## KV3O7 (space group No. 59)
r2SCAN+U results
volume: 15 Å³ per atom

## Ca3WO6 (space group P21/c)
r2SCAN+U results
volume: 13 Å³ per atom
lab value: volume = 12.91 Å³/atom (diffraction)

## CuMgP2O7 (space group No. 2)
r2SCAN+U results
volume: 11 Å³ per atom

## KCoH3 (space group P63/mmc)
r2SCAN results
volume: 12 Å³ per atom

## CuMg2O3 (space group No. 71)
r2SCAN+U results
volume: 9 Å³ per atom

## Sc3NiAs2 (space group No. 62)
r2SCAN results
volume: 18 Å³ per atom

## CrVO3 (space group R3c)
r2SCAN+U results
volume: 10 Å³ per atom

## Cd5Te4S (space group R3m)
HSE06+D3 results
volume: 32 Å³ per atom

## Li2Mo3S4 (space group No. 1)
r2SCAN+rVV10 results
volume: 16 Å³ per atom

## La2NiSn6 (space group Amm2)
r2SCAN results
volume: 27 Å³ per atom

## GaAl2N3 (space group Cmc21)
r2SCAN results
volume: 11 Å³ per atom

## Cd4TeSe3 (space group No. 25)
r2SCAN+rVV10 results
volume: 30 Å³ per atom

## CaMnTi8(PO4)12 (space group No. 148)
r2SCAN+U results
volume: 13 Å³ per atom

## Ti6Rh7Al16 (space group No. 225)
r2SCAN results
volume: 15 Å³ per atom

## Si2BP (space group No. 25)
r2SCAN results
volume: 16 Å³ per atom

## Mn12Ge4N3 (space group No. 83)
r2SCAN results
volume: 13 Å³ per atom

## Be2SnGeAs4 (space group No. 82)
HSE06 results
volume: 21 Å³ per atom

## Y2SeS (space group No. 160)
r2SCAN results
volume: 23 Å³ per atom

## Ag3BiTe4 (space group C2/m)
r2SCAN+rVV10 results
volume: 27 Å³ per atom

## NaGeSbO5 (space group No. 15)
r2SCAN+rVV10 results
volume: 12 Å³ per atom
lab value: volume = 12.40 Å³/atom (diffraction)

## CuMg2InSe4 (space group No. 8)
r2SCAN+rVV10 results
volume: 25 Å³ per atom

## Si(PO4)(OH) (space group No. 14)
r2SCAN+rVV10 results
volume: 9 Å³ per atom

## GaHf3N2 (space group P63/mmc)
r2SCAN results
volume: 14 Å³ per atom

## Al3BC3 (space group P63/mmc)
r2SCAN results
volume: 11 Å³ per atom